When CaHf2TaN5 (Cm) is calculated with PBEsol, the theoretical lowest direct bandgap is 1.14 eV.
We ran r2SCAN+rVV10 on ordered WTe₁.₅S₀.₅ (Cm) and found that its magnetization M is 0.00 μB/atom.
When the lithium magnesium indium telluride LiMg₂InTe₄ (Cmc2₁) is calculated with r2SCAN+rVV10, the average volume per atom is 33.0 A^3/atom.
We ran r2SCAN on Ba₅Fe₁₁O₂₀(BO₃) (R3) and found that its maximum atomic magnetic moment μ_max is 3.83 μ_B, its μ_0M is 0.10 T and its FM stabilisation energy against the most favourable competing order is -434 meV per magnetic atom.
When the La-Mn-Pt compound LaMn₂Pt₃ (Cmmm) is calculated with r2SCAN, the magnetization M is 0.00 μB/atom.
When YAgOSe (P4/nmm) is calculated with r2SCAN, the magnetization M is 0.00 μB/atom.
When Mg₂H(BH₄)₃ (Cc) is calculated with r2SCAN, the mass density is 0.76 g/cc, the energy relative to competing phases is 14 meV per atom and the cohesive energy is 3.15 eV per atom.
We ran r2SCAN on CuSi2P3 (Cmc21) (no spin) and found that its K_0 is 105 GPa.
We ran r2SCAN on the Fe-Co compound FeCo₃ (P6₃/mmc) and found that its mass density is 8.75 g/cc, its energy relative to competing phases is 169 meV per atom, its cohesive energy is 4.65 eV per atom and its density of states at the Fermi level is 1.16 per eV per atom.
We ran r2SCAN on the sodium iridium telluride NaIrTe₄ (P2₁/c) and found that its shear modulus μ is 31 GPa and its Young's modulus E is 77 GPa.
When the strontium zinc antimonide SrZn₂Sb₂ (P-3m1) is calculated with r2SCAN+rVV10, the magnetization M is 0.00 μB/atom.
When half-Heusler LiCaAs (F-43m) is calculated with r2SCAN+rVV10, the average volume per atom is 24.3 A^3/atom.
When LuOCl (R-3m) is calculated with HSE06+D3, the E_form is -3.32 eV per atom. As measured, LuOCl (R-3m) has a formation enthalpy of -976.9 kJ/mol (powder, average of published experimental values).
We ran rev-vdW-DF2 on NbI₂Cl₂ (Immm) and found that its theoretical energy gap is 0.88 eV.
We ran r2SCAN on BaNb2(CN)6 (P6/mmm) and found that its average volume per atom is 16.1 A^3/atom.
When K2CuMnCl6 (P4/mnc) is calculated with r2SCAN+U+rVV10, the maximum atomic magnetic moment μ_max is 4.33 μ_B, the μ_0M is 0.20 T and the FM stabilisation energy against the most favourable competing order is 1 meV per magnetic atom.